{"formula": "indium aluminum phosphide (In2AlP3)", "sg": "No. 36", "case": "(110) facet, 11.9 Å film", "xc": "DFT-PBEsol", "ionization potential [eV]": 5.42}
{"formula": "VHf2TaC4", "sg": "R-3m", "case": "neutral V vacancy, 32-atom cell, from the pure elements", "xc": "DFT-r2SCAN", "formation energy [eV]": 6.57}
{"formula": "MgCdZn4S6", "sg": "P3m1", "case": "neutral Mg-on-Zn antisite (site 3 of 4), 36-atom cell", "xc": "DFT-r2SCAN", "mean outward shift of the defect site's first shell of neighbours [Å]": 0.081, "largest shift of a host atom [Å]": 0.086}
{"formula": "Cr2Rh5 intermetallic", "case": "(001)-oriented film, about 10 Å thick ({11-23} on the underlying hexagonal axes)", "xc": "DFT-PBEsol", "work function [eV]": 4.56}
{"formula": "TiNbZnSn intermetallic", "sg": "No. 47", "case": "neutral Nb-site vacancy, 32-atom cell", "xc": "DFT-r2SCAN", "density of states within about 0.4 eV of the Fermi level [states/eV per atom]": 0.513}
{"formula": "strontium lanthanum aluminum germanide (Sr2LaAl2Ge4)", "sg": "No. 12", "xc": "DFT-PBEsol", "volume [Å³/atom]": 23.1}
{"formula": "Ba3W2O9", "sg": "R-3c", "case": "Zn substituting for W, 1 in 4", "xc": "DFT-r2SCAN", "net spin moment of the cell [μB]": 4, "largest spin moment on one atom [μB]": 0.740}
{"formula": "scandium indium bismuth oxide (Sc4InBiO)", "sg": "No. 11", "xc": "v2-sregTM", "density of states within about 0.4 eV of the Fermi level [states/eV per atom]": 0.788}
{"formula": "IrRhPd intermetallic", "sg": "No. 164", "case": "neutral Ir-on-Pd antisite defect, 54-atom cell", "xc": "r²SCAN+rVV10", "density of states within about 0.4 eV of the Fermi level [states/eV per atom]": 1.184}
{"formula": "gallium telluride (Ga2Te5)", "sg": "No. 87", "xc": "PBE0", "calculated widest gap near the Fermi level [eV]": 2.262, "calculated gap between filled and empty levels [eV]": 2.262, "experiment": "Ga2Te5 (I4/m): smallest direct gap 1.36 eV (film, optical absorption corrected for scattering)"}
{"formula": "Ba8Bi5Se", "sg": "I-4", "case": "neutral Bi vacancy (site 1 of 2), 28-atom cell, from the pure elements", "xc": "r²SCAN+SOC", "remark": "doubtful: it includes the strain energy of another functional's geometry", "formation energy [eV]": 1.97}
{"formula": "copper silver bismuth oxide (CuAg3Bi2O6)", "sg": "No. 7", "xc": "DFT-PBEsol", "bulk modulus [GPa]": 97}